{"compound": "PbPtF8", "space_group": "C2", "method": "HSE", "calculated band gap [eV]": 2.99}
{"compound": "GeO2", "space_group": "P41212", "method": "HSE", "calculated band gap [eV]": 5.43, "observed": "GeO2 (rutile, P42/mnm): band gap = 4.6 eV (single crystal, spectroscopic ellipsometry)"}
{"compound": "Cs2TlBiBr6 (cesium thallium bismuth bromide)", "space_group": "P21/c", "method": "HSE", "calculated band gap [eV]": 2.58}
{"compound": "ordered BiI2.5Cl0.5", "space_group": "Cm", "method": "r2SCAN+rVV10", "calculated band gap [eV]": 2.03}
{"compound": "Li4PCl", "space_group": "I41/a", "method": "r²SCAN", "calculated band gap [eV]": 2.49}
{"compound": "NbVAs (niobium vanadium arsenide)", "space_group": "Pnma", "method": "r²SCAN", "calculated band gap [eV]": 0.00}
{"compound": "CaSn(AsO4)2", "space_group": "C2/m", "method": "HSE", "calculated band gap [eV]": 4.31}
{"compound": "LiCa2ScO4", "space_group": "I4/mmm", "method": "HSE", "calculated band gap [eV]": 5.27}
{"compound": "AgIF4", "space_group": "I4/mcm", "method": "DD-r2SCANH with spin-orbit coupling", "calculated band gap [eV]": 4.83}
{"compound": "RbIrS2 (rubidium iridium sulfide)", "space_group": "R3m", "system": "start: r²SCAN", "method": "GW (G0W0 from r2SCAN)", "calculated band gap [eV]": 2.18}
{"compound": "NaCrSe2", "space_group": "R-3m", "method": "HSE", "calculated band gap [eV]": 1.45}
{"compound": "CuBeP", "space_group": "F-43m", "method": "HSE", "calculated band gap [eV]": 1.39}